Computed values

As measured, unstrained GeO2 (P42/mnm) has a volume of 9.20 Å³/atom (diffraction). According to PBEsol+D3(BJ), alpha-PbO2-type GeO2 (Pbcn) (-3% biaxial strain in the (010) plane) has a V/N of 9 Å^3/atom.
In experiments on TiAg (P4/mmm), the volume is 17.17 Å³/atom (diffraction). At the DFT (PBEsol) level, cubic TiAg (Pm3̄m) shows a V/N of 17 Å^3/atom.
At the MACE-MPA-0 (machine-learned potential) level, monoclinic Li₉Zn₂ (C2/m) shows a V/N of 17 Å^3/atom.
According to DFT-LDA, tetragonal Tl₂TeCl₄Br₂ (I4/mmm) has a V/N of 27 Å^3/atom.
At the DFT (PBEsol) level, tetragonal Nb₃Cr₅C₄ (P4mm) (magnetic ordering: ferromagnetic) shows a V/N of 11 Å^3/atom.
Measurements on Al (Fm-3m) at ambient pressure find a volume of 16.41 Å³/atom (diffraction). According to OFR2, cubic aluminum (Im3̄m) (under 10 GPa) has a V/N of 15 Å^3/atom.
According to r2SCAN meta-GGA, Fe6GaGe (P-6m2) (-2% biaxial strain in the (0001) plane) has a V/N of 12 Å^3/atom.
According to DFT (PBEsol), rhombohedral Ga₃N₂As (R3) (under 1.5 GPa) has a V/N of 14 Å^3/atom.